Computed values

cubic SeF6 in Im-3m, external pressure of 6 GPa by vdW-DF -> lowest optical phonon at the zone centre (negative if imaginary) -117.3 cm⁻¹
orthorhombic ScAl4N5 in Imm2 by PBEsol -> lowest optical phonon at the zone centre (negative if imaginary) 156.2 cm⁻¹, mean electronic relative permittivity 5.265, long-wavelength refractive index (mean over directions) 2.295 [expt.: Al0.8Sc0.2N (wurtzite, P63mc): refractive index 2.124 (film, at 1550 nm, in the basal plane, prism coupling)]
RbPdF6 in R-3m by SevenNet-l3i5 (machine-learned potential) -> lowest optical phonon at the zone centre (negative if imaginary) -53.45 cm⁻¹
W2CoPt2Ni in P4mm by MACE-MPA-0 (machine-learned potential) -> lowest optical phonon at the zone centre (negative if imaginary) 70.67 cm⁻¹
rhombohedral SrAl2As2 in R-3m by SevenNet-l3i5 (machine-learned potential) -> lowest optical phonon at the zone centre (negative if imaginary) 68.46 cm⁻¹
tetragonal NbFeIr2 in P4/mmm by r²SCAN (remark: doubtful) -> lowest optical phonon at the zone centre (negative if imaginary) 90.63 cm⁻¹
tetragonal TiNi4Pt5 in P4/mmm by EAM (force field) -> lowest optical phonon at the zone centre (negative if imaginary) 37.79 cm⁻¹
tetragonal LuTaO4 in I4_1/amd by MACE-MPA-0+D3(BJ) (machine-learned potential) -> lowest optical phonon at the zone centre (negative if imaginary) 39.84 cm⁻¹
cubic MoGa12 in Im-3 by PET-OMat-S (machine-learned potential) -> lowest optical phonon at the zone centre (negative if imaginary) 24.92 cm⁻¹
tetragonal Ru3Mo3Ni2 in P4mm by MACE-MPA-0 (machine-learned potential) -> lowest optical phonon at the zone centre (negative if imaginary) 102.9 cm⁻¹
rhombohedral Ta3W4 in R3m by EAM (force field) -> lowest optical phonon at the zone centre (negative if imaginary) 109.5 cm⁻¹
monoclinic CoPdSi2 in P2_1 by MACE-MPA-0 (machine-learned potential) -> lowest optical phonon at the zone centre (negative if imaginary) 81.50 cm⁻¹
trigonal Mg2Hg3ZnS6 in P3m1 by PET-OMat-S (machine-learned potential) -> lowest optical phonon at the zone centre (negative if imaginary) 20.77 cm⁻¹
Na2TlPTe4 in I-42m by PBEsol (remark: doubtful: it relaxed to a cell whose proportions differ from the given one's by over 8%) -> lowest optical phonon at the zone centre (negative if imaginary) -37.51 cm⁻¹, mean electronic relative permittivity 9.832, long-wavelength refractive index (mean over directions) 3.136
CaAuZn3 in I4mm by HSE06 -> lowest optical phonon at the zone centre (negative if imaginary) 72.22 cm⁻¹
cubic Cs2LiNF6 in Fm-3m by PBEsol -> lowest optical phonon at the zone centre (negative if imaginary) -341.7 cm⁻¹
CoAgNi6 in P2/m by EAM (force field) -> lowest optical phonon at the zone centre (negative if imaginary) 65.20 cm⁻¹
trigonal SrMoTeO6 in P312 by SevenNet-0 (machine-learned potential) -> lowest optical phonon at the zone centre (negative if imaginary) -69.40 cm⁻¹
trigonal Al6N4PAs in P3m1 by SevenNet-0 (machine-learned potential) (remark: doubtful: it relaxed to a cell whose proportions differ from the given one's by over 8%) -> lowest optical phonon at the zone centre (negative if imaginary) 61.14 cm⁻¹
Ca4HgSe5 in R-3m by MACE-MPA-0 (machine-learned potential) -> lowest optical phonon at the zone centre (negative if imaginary) 25.55 cm⁻¹
monoclinic BClBrI in P2_1/m by PET-MAD-S 1.6+D3(BJ) (machine-learned potential) -> lowest optical phonon at the zone centre (negative if imaginary) 17.27 cm⁻¹
Co2AuCuSn4 in P-3m1 by PBEsol -> lowest optical phonon at the zone centre (negative if imaginary) 69.77 cm⁻¹
Co2GaGe in Fm-3m by BEEF-vdW -> lowest optical phonon at the zone centre (negative if imaginary) 182.5 cm⁻¹
tetragonal La2Cu4P3 in I-4m2 by r²SCAN -> lowest optical phonon at the zone centre (negative if imaginary) 13.53 cm⁻¹
tetragonal Fe5Sn4Si in P4/mmm by PET-OMat-S (machine-learned potential) -> lowest optical phonon at the zone centre (negative if imaginary) 31.13 cm⁻¹
trigonal RuCoCu2Al6 in P3m1 by PET-OMat-S (machine-learned potential) -> lowest optical phonon at the zone centre (negative if imaginary) 95.05 cm⁻¹
monoclinic Cs3KAg2P2 in Pm by PBEsol -> lowest optical phonon at the zone centre (negative if imaginary) 43.81 cm⁻¹
orthorhombic TaMoSi in Pnma by PET-OMat-S (machine-learned potential) -> lowest optical phonon at the zone centre (negative if imaginary) 46.47 cm⁻¹
monoclinic C3H6N8O in P2_1/c, external pressure of 1 GPa by rVV10 -> lowest optical phonon at the zone centre (negative if imaginary) 54.03 cm⁻¹
rhombohedral Al5As2Sb3 in R-3m by PET-OMAD-S (machine-learned potential) -> lowest optical phonon at the zone centre (negative if imaginary) 49.85 cm⁻¹
tetragonal Mg5Y3 in I4/mmm by MACE-MPA-0 (machine-learned potential) -> lowest optical phonon at the zone centre (negative if imaginary) 81.33 cm⁻¹
tetragonal BeFeSi in I4mm by SevenNet-l3i5+D3(BJ) (machine-learned potential) -> lowest optical phonon at the zone centre (negative if imaginary) 271.5 cm⁻¹